CoMnAs(111) surface (F4̄3m, cubic) by r2SCAN => surface energy σ 1.52 J/m²
Na₃CaFe₂P₃O₁₂ (C2/c, monoclinic) by r2SCAN+U => lowest optic-mode frequency ω_opt,min 69 cm⁻¹
CsTe₂O₆ (R3̄m, rhombohedral) by HSE06 => computed band gap 1.59 eV [measured: band gap = 1.36 eV (powder, diffuse reflectance)]
Sn₂AgAs₃ (Cc, monoclinic) by r2SCAN+rVV10 => density 5.77 g/cm³, decomposition energy (negative if stable) 39 meV atom⁻¹, cohesive energy (E_coh) 3.24 eV per atom, density of states at the Fermi level 0.02 per eV per atom
AlCo₂Ge₂ (P4̄c2, tetragonal) by r2SCAN+rVV10 => formation energy per atom -0.09 eV per atom
As₂S₃ (P3̄m1, trigonal) by r2SCAN+rVV10 => atomic volume 20.6 Å³/atom [measured: As2S3 (P21/c): volume = 23.38 Å³/atom (diffraction)]
WK₆Rb₆O₆ (R3̄, rhombohedral) by r2SCAN => atomic volume 41.1 Å³/atom
InGe₂As (Pmm2, orthorhombic), temperature: 300 by r2SCAN+rVV10 (remark: without scattering by electrons) => largest eigenvalue of κ_lat (r2SCAN, phonon BTE, T = 300 K) 16.13 W/m-K, isotopically pure average lattice thermal conductivity at room temperature (r2SCAN, BTE) 13.74 W/m-K, κ_lat along the a axis at room temperature from the phonon Boltzmann equation in r2SCAN 16.13 W/m-K, lattice thermal conductivity along the b axis at room temperature (BTE, r2SCAN) 12.44 W/m-K, phonon thermal conductivity along the c axis at room temperature from r2SCAN Boltzmann transport calculations 11.72 W/m-K
Be₄Cu₃Ni (Im3̄m, cubic) by r2SCAN => shear modulus 81 GPa, elastic modulus (E) 209 GPa
BiTe₂ (C2/m, monoclinic), temperature: 600, bands: hse06, carriers: electrons, doping: 19 by perturbation theory (r2SCAN) => high-frequency dielectric constant used as input to AMSET 21.2
Hf₃Zn₃LuF₂₁ (C2/c, monoclinic) by PBE0 => formation energy per atom -3.53 eV per atom
Cu₇Bi₈AgO₈S₈ (Pm, monoclinic), without spin polarization by r2SCAN+rVV10 => formation energy per atom -0.80 eV per atom
Mg2SeS (R-3m) by HSE06 => electron complexity factor (HSE06) 4.6, HSE06 conduction-band effective mass in the light-mass direction 0.36 m0, HSE06 conduction-band effective mass in the heavy-mass direction 1.39 m0, min[E_CB2(k) − E_CB1(k)] for k near the CBM (HSE06) 0.89 eV, assured n-type complexity factor calculated with the HSE06 hybrid functional 4.6, assured m*_DOS,e (HSE06) 1.32 m0
SbOCl₂ (Fddd, orthorhombic) by HSE06+D3 => formation energy per atom -0.89 eV per atom
α-GaO(OH) (Pnma) by DD-r2SCANH with spin-orbit coupling => smallest vertical gap relative to the band gap E_g, both from DD-r2SCANH 0.00 eV
CeHf7O16 (P-42m) by r2SCAN => magnetic moment per atom 0.00 Bohr magnetons per atom
WSn₃O₆ (P1̄, triclinic) by HSE06 => magnetic moment per atom 0.00 Bohr magnetons per atom
MoTe2 (P21/m) by r2SCAN+rVV10 => atomic volume 26.1 Å³/atom [measured: MoTe2 (P63/mmc): volume = 24.96 Å³/atom (diffraction)]
NdCrB4 (Pbam) by PBEsol => atomic volume 10.2 Å³/atom
Al₂Pt₅O₄(011̄1) surface (P3̄m1, trigonal) by r2SCAN => work function 5.21 eV
PbBa₃Te₄ (Pmmm, orthorhombic) by r2SCAN+rVV10 (remark: with spin-orbit coupling) => decomposition energy (negative if stable) 31 meV atom⁻¹
Mn₄CaO₅(310) surface (I4/m, tetragonal) by r2SCAN+U => surface energy σ 0.79 J/m²
Ga2Al3Ge10P5 (Pmm2) by r2SCAN => density 4.23 g/cm³, decomposition energy (negative if stable) 27 meV atom⁻¹, cohesive energy (E_coh) 3.91 eV per atom
WNb₂SnO₈ (Amm2, orthorhombic) by r2SCAN => formation energy per atom -2.31 eV per atom
spinel CdLu₂S₄ by HSE06 => computed smallest direct gap 2.13 eV, computed fundamental gap including spin–orbit effects 2.07 eV [measured: band gap = 2.5 eV (powder, 300 K, optical)]
Ti5RhSb3 (P63/mcm) by PBEsol => formation energy per atom -0.58 eV per atom
TlY2Cu3O6 (C2/m) by r2SCAN+U => density 6.01 g/cm³, decomposition energy (negative if stable) 79 meV atom⁻¹
RbKNaAlH2F4 (P42/mmc), (101) surface by r2SCAN+rVV10 => surface energy σ 0.61 J/m²
Re₈Hg₃Se₁₆ (P1̄, triclinic) by r2SCAN+rVV10 => formation energy per atom -0.38 eV per atom
Y₂CaS₃ (P3̄m1, trigonal) by r2SCAN => reflectance difference between polarizations at 633 nm 7 points, avg. imaginary dielectric constant from band-to-band transitions (800–2500 nm) 13.5, volume-normalized absorption cross-section of a small spherical particle in water, averaged over λ = 700–1350 nm 7.8 μm² per μm³, volume-normalized absorption cross-section of a small spherical particle in water, averaged over λ = 400–700 nm 45.9 μm² per μm³
Ruddlesden-Popper SnBa₂O₄ (I4/mmm, tetragonal), wavelength: 248, thickness: 2000, diameter: 50, bias: 3, gap: HSE06, bands: semilocal, shift: 0.19 by AMSET (on r2SCAN's bands) (remark: with an input set by hand) => electron mobility (μ_e) in the PD 51.4 cm²/Vs, hole drift mobility in the photodiode 3.7 cm²/Vs
ZnLaSbO (P4/nmm, tetragonal) by HSE06 => computed band gap 0.61 eV